Calculated properties

rev-vdW-DF2 predicts that α-germanium monoselenide (Pnma) has a mean atomic volume of 23.4 Å³ per atom. When GeSe (Pnma) is measured, the volume is 22.57 Å³/atom (diffraction).

PBE gives B2NP (P3m1) (+2% biaxial strain in the (11-20) plane) a calculated energy gap of 0.36 eV.

LDA gives ZrGeO4 (I-4m2) a mean atomic volume of 12.1 Å³ per atom. When ZrGeO4 (I41/a) is measured, the volume is 10.41 Å³/atom (diffraction).

PET-MAD-S 1.6 (machine-learned potential) predicts that ordered ZnS0.6Se0.4 (R3m) (-2% uniaxial deformation along [1-100]) has a mean atomic volume of 20.6 Å³ per atom.

PET-OMAD-S (machine-learned potential) predicts that HgInGaTe4 (I-4) (+0.75% biaxial strain in the (001) plane) (remark: without LO-TO splitting) has a highest Γ-point phonon frequency of 200 1/cm.

PBE gives vacancy-ordered double perovskite cesium hexachloroplumbate(IV) (Fm-3m) (remark: doubtful) a directional harmonic mean hole mass ⟨1/mh*⟩⁻¹ of 2.114 m0.

PBE+D3 predicts that ψ-In2Au3 ((0001) in-plane biaxial strain of +1%) has an average DOS within approximately ±0.2 eV of the Fermi level of 0.293 states/eV per atom.

PW91 gives ordered Sn0.5Si0.5O2 (I-4) (at the lattice parameters of GeSiO4) a calculated direct band gap of 3.720 eV.

rVV10 gives TaLi5O5 (C2/m) (-0.75% uniaxial deformation along [100]) a calculated direct band gap of 3.780 eV.

LDA predicts that VW2Ti3N6 (Amm2) has an average DOS within approximately ±0.4 eV of the Fermi level of 0.424 states/eV per atom.

LDA predicts that Al5NbTi2 (Pmm2) has an average DOS within approximately ±0.2 eV of the Fermi level of 0.505 states/eV per atom.

revPBE+D3(BJ) predicts that BiAuNF (P3m1) has an average DOS within approximately ±0.2 eV of the Fermi level of 0.422 states/eV per atom and an average electron speed at the Fermi level of 5.887 10⁵ m/s.